Calculated properties

Compound	Symmetry	Method	Result	measured
TaSe2	R-3m	r2SCAN+D3(BJ)	volume 22.4 Å³ per atom	TaSe2 (P63/mmc): volume 21.75 Å³/atom (diffraction)
ordered Zn0.25Hg0.75Se	Cm	PET-OMat-S+D3(BJ) (machine-learned potential)	v_t (polycrystal) 1.376 km s⁻¹; Debye temperature (elastic) 152.6 K	-